First-principles data

compound; space group; case; experimental value; functional; volume per atom [A^3/atom]
ordered W0.875Mo0.125; P-4m2; -; -; PET-OMat-S (machine-learned potential); 16.4
Pt3Mg3ZnSn; Pmm2; -; -; PET-OMat-S (machine-learned potential); 17.2
Nb3Mo3C4; P4mm; at 2.5 GPa; -; PET-OMAD-S (machine-learned potential); 11.9
bcc antimony; -; -; Sb (R-3m): volume = 30.20 Å³/atom (diffraction); GGA-PBE; 27.0